First-principles data

| Formula | Symmetry | System | Method | Remark | Maximum zone-center phonon frequency (no LO-TO splitting) [cm⁻¹] | measured |
|---|---|---|---|---|---|---|
| In2PAs | I-42d | - | PET-MAD-S 1.6 (machine-learned potential) | without LO-TO splitting | 314 | - |
| trigonal CuAlO₂ | P3m1 | - | PBE | without LO-TO splitting | 779 | CuAlO2 (delafossite 3R, R-3m): highest zone-centre phonon 773 cm⁻¹ (powder, 300 K, Raman spectroscopy) |
| B2 MgAu | - | -1.5% equibiaxial strain in (111) | EAM (force field) | without LO-TO splitting | 276 | - |
| SnSi2Ge3 | I-4m2 | +3% biaxial strain in the (001) plane | GFN1-xTB (tight binding) | without LO-TO splitting | 319 | - |
| monoclinic TiSi₂O₆ | C2 | - | PET-MAD-S 1.6 (machine-learned potential) | without LO-TO splitting | 1059 | - |
| rhombohedral B₂CS | R3m | external pressure of 1.5 GPa | PBEsol | without LO-TO splitting | 1042 | - |
| orthorhombic BaScInSi₂ | Cmmm | - | PET-OMat-S (machine-learned potential) | without LO-TO splitting | 448 | - |
| cubic CuCd | Pm3̄m | - | PET-OMat-S (machine-learned potential) | without LO-TO splitting | 154 | - |